We ran MACE-MPA-0 (machine-learned potential) on monoclinic CsRb₅Cl₂Br₄ (C2/m, No. 12) and found that its shear modulus (Hill average) is 6.39 GPa, its Young's modulus (Hill average) is 16.34 GPa, its highest zone-centre vibration of the computed cell is 105.3 cm⁻¹, its energy of mixing from Cs3ClBr2 and Rb3ClBr2 in the Immm structure is 3.084 meV/atom, its Poisson's ratio (Hill average) is 0.279 and its longitudinal speed of sound in a polycrystal is 2.579 km/s.
We ran GGA-PBEsol on orthorhombic intermetallic TaVGa₂ (Amm2, No. 38) (+1.6% equibiaxial strain in (001), other strain components zero) and found that its calculated band gap is 0.0 eV.
We ran vdW-DF on tetragonal rubidium potassium sodium sulfide RbKNa₂S₂ (P4mm, No. 99) and found that its energy of mixing from KNaS and RbNaS in the P4/nmm structure is 3.864 meV/atom.
We ran HSE on TiAl2 (Cmmm) (-1% biaxial strain in the (100) plane) and found that its lowest optical phonon at the zone centre (negative if imaginary) is 222.9 cm⁻¹.
When monoclinic Rb₂CuAgZn₂Se₄ (C2/m, No. 12) is calculated with rSCAN (remark: doubtful: it includes the strain energy of another functional's geometry), the formation energy is -0.8 eV/atom.
We ran r²SCAN on tetragonal Mg₂ScZrAu₂Cu₂ (P4̄m2, No. 115) (lattice fixed to that of Mg₂ScZrAu₂Ag₂) and found that its calculated band gap is 0.0 eV.
We ran r2SCAN+rVV10 on cubic zinc zirconium oxide Zn₂ZrO₄ (Fd3̄m, No. 227) and found that its formation energy is -2.4 eV/atom.
When monoclinic RbKCaPbO₄ (P2/m, No. 10) is calculated with HLE17, the hole mass (harmonic mean over directions) is 1.743 m_e.
When rhombohedral B₂NP (R3m, No. 160) is calculated with HSE, the calculated band gap is 1.0 eV.
When Y3Ru2Cd (P4/mmm) (on the lattice of Y3Ru2In) is calculated with GGA-PBEsol, the resistivity at 300 K is 16 μΩ cm.
We ran HSE on orthorhombic TaNbCN (Imm2, No. 44) and found that its calculated band gap is 0.0 eV.
When rhombohedral vanadium molybdenum oxide VMoO₂ (R3̄m, No. 166) is calculated with HSE, the lowest optical phonon at the zone centre (negative if imaginary) is 151.9 cm⁻¹.
We ran DFT-LDA on cubic intermetallic ZnScIrPt (F4̄3m, No. 216) and found that its volume is 15 Å³/atom.
When L12 TiPd₃ (Pm3̄m, No. 221) (-2% (001) biaxial strain) is calculated with r²SCAN, the lowest optical phonon at the zone centre (negative if imaginary) is 128.6 cm⁻¹.
When monoclinic intermetallic Ta₂VCo₂Cu (C2/m, No. 12) is calculated with r²SCAN (remark: without LO-TO splitting), the highest zone-center phonon is 367 cm-1.
When Rh5Cu (P4/mmm) is calculated with GGA-PBEsol, the resistivity at 300 K is 8 μΩ cm.
We ran GGA-PBEsol on tetragonal lanthanum yttrium tin oxide La₂Y₂Sn₂O (I4/mmm, No. 139) and found that its formation energy is -1.5 eV/atom.
We ran HSE on monoclinic Ti₄CO (P2/m, No. 10) and found that its lowest optical phonon at the zone centre (negative if imaginary) is 178.3 cm⁻¹.
In the lab, BaZrO3 (Pm-3m) shows a band gap of 5.0 eV (perovskite, powder, optical spectroscopy). We ran HSE on cubic BaZrO3 (Pm-3m) and found that its calculated band gap is 4.7 eV.
In experiments on KTaO3 (Pm-3m), the Poisson's ratio is 0.27 and the Debye temperature is 594 K (cubic perovskite, from elastic constants, low-temperature limit). When KTaO3 (Pm-3m) (started as P4mm) is calculated with PET-OMAD-S (machine-learned potential), the Poisson's ratio (Hill average) is 0.242, the longitudinal speed of sound in a polycrystal is 7.081 km/s, the transverse speed of sound in a polycrystal is 4.129 km/s and the elastic Debye temperature is 585.0 K.
We ran SevenNet-l3i5 (machine-learned potential) on hexagonal LuTlSSe (P6̄m2, No. 187) (remark: without LO-TO splitting) and found that its highest zone-center phonon is 249 cm-1.
We ran PET-OMAD-S (machine-learned potential) on rhombohedral Y₂SiS (R3̄m, No. 166) and found that its volume is 22 Å³/atom.
When cubic intermetallic Ni₂AuAg (Fm3̄m, No. 225) is calculated with PBEsol+SOC, the density of states within about 0.2 eV of the Fermi level is 1.377 states/eV per atom, the largest spin moment on one atom is 0.204 μB and the largest orbital moment on one atom, in size is 0.025 μB.
We ran DFT-LDA on V2WMoSi4 (Pmm2) and found that its density of states within about 0.2 eV of the Fermi level is 0.666 states/eV per atom.
We ran GGA-PBEsol on trigonal tantalum niobium vanadium nitride TaNb₂V₂N₅ (P3m1, No. 156) (remark: without LO-TO splitting) and found that its highest zone-center phonon is 646 cm-1.
We ran rSCAN on orthorhombic CsRbLi₄AsP (Pmm2, No. 25) and found that its volume is 25 Å³/atom.
When Ti3Pd5 (P4/mmm) (+3% biaxial strain in the (001) plane, other dimensions held) is calculated with r²SCAN, the lowest optical phonon at the zone centre (negative if imaginary) is 52.84 cm⁻¹.
When tetragonal intermetallic ZrCu₂Ga (P4/mmm, No. 123) is calculated with PET-OMAD-S (machine-learned potential), the elastic constant C44 is 60.52 GPa, the Poisson's ratio (Hill average) is 0.337, the longitudinal speed of sound in a polycrystal is 4.986 km/s, the transverse speed of sound in a polycrystal is 2.475 km/s and the elastic Debye temperature is 334.5 K.
When tetragonal ordered Sn₀.₂₅Si₀.₇₅ (P4̄m2, No. 115) is calculated with GGA-PBEsol, the volume is 23 Å³/atom.
When tetragonal BeZnGe₂Bi₄ (I4̄, No. 82) is calculated with GGA-PBEsol, the lowest optical phonon at the zone centre (negative if imaginary) is 35.65 cm⁻¹.
We ran HSE on trigonal barium zinc copper phosphide BaZnCu₂P₂ (P3̄m1, No. 164) and found that its lowest optical phonon at the zone centre (negative if imaginary) is 54.88 cm⁻¹.
We ran HSE on Ta4Au (Fmmm) and found that its density of states within about 0.4 eV of the Fermi level is 0.736 states/eV per atom.